Calculated properties

sodium beryllium phosphate (NaBePO₄) (#14) by r²SCAN+rVV10 (remark: without LO-TO splitting) => highest phonon wavenumber at q = 0 (without LO–TO splitting) 1196 cm^-1
Ba2InSbO6 (Fm-3m) by r2SCAN meta-GGA (remark: without LO-TO splitting) => highest phonon wavenumber at q = 0 (without LO–TO splitting) 750 cm^-1
cesium tetrafluoroaurate(III) (CsAuF₄) (#119) by r2SCAN meta-GGA (remark: without LO-TO splitting) => highest phonon wavenumber at q = 0 (without LO–TO splitting) 590 cm^-1
VKBr₆ (#148) by r²SCAN+rVV10 (remark: without LO-TO splitting) => highest phonon wavenumber at q = 0 (without LO–TO splitting) 212 cm^-1
CuNaTe (#194) by r²SCAN+rVV10 (remark: without LO-TO splitting) => highest phonon wavenumber at q = 0 (without LO–TO splitting) 197 cm^-1
ZnHgTe₂ (#160) by r²SCAN+rVV10 (remark: without LO-TO splitting) => highest phonon wavenumber at q = 0 (without LO–TO splitting) 175 cm^-1
cubic antiperovskite Ca₃SbN by r2SCAN meta-GGA (remark: without LO-TO splitting) => highest phonon wavenumber at q = 0 (without LO–TO splitting) 322 cm^-1
AuK₃Se₂ (#167) by r²SCAN+rVV10 (remark: without LO-TO splitting) => highest phonon wavenumber at q = 0 (without LO–TO splitting) 240 cm^-1
Be2SiS4 (I-42m) by r2SCAN meta-GGA (remark: without LO-TO splitting) => highest phonon wavenumber at q = 0 (without LO–TO splitting) 581 cm^-1
HfPbF₆ (#225) by r2SCAN meta-GGA (remark: without LO-TO splitting) => highest phonon wavenumber at q = 0 (without LO–TO splitting) 624 cm^-1
NbO₄Cl (#5) by r²SCAN+rVV10 (remark: without LO-TO splitting) => highest phonon wavenumber at q = 0 (without LO–TO splitting) 845 cm^-1
anatase-type zirconium(IV) oxide (#141) by r2SCAN meta-GGA (remark: without LO-TO splitting) => highest phonon wavenumber at q = 0 (without LO–TO splitting) 621 cm^-1; vs measured: ZrO2 (monoclinic, P21/c): highest zone-centre phonon 757 cm⁻¹ (highest Raman-active mode, Raman spectroscopy)
monoclinic BaBiO3 (C2/m) by r2SCAN meta-GGA (remark: without LO-TO splitting) => highest phonon wavenumber at q = 0 (without LO–TO splitting) 516 cm^-1; vs measured: highest zone-centre phonon 565 cm⁻¹ (breathing-distorted perovskite, Raman scattering)
ditantalum pentoxide (Ta₂O₅) (#65) by r²SCAN+rVV10 (remark: without LO-TO splitting) => highest phonon wavenumber at q = 0 (without LO–TO splitting) 867 cm^-1
BiTe2O5Cl (P4/mmm) by r²SCAN+rVV10 (remark: without LO-TO splitting) => highest phonon wavenumber at q = 0 (without LO–TO splitting) 493 cm^-1
Ti₂BiRbO₆ (#44) by DFT-LDA (remark: without LO-TO splitting) => highest phonon wavenumber at q = 0 (without LO–TO splitting) 809 cm^-1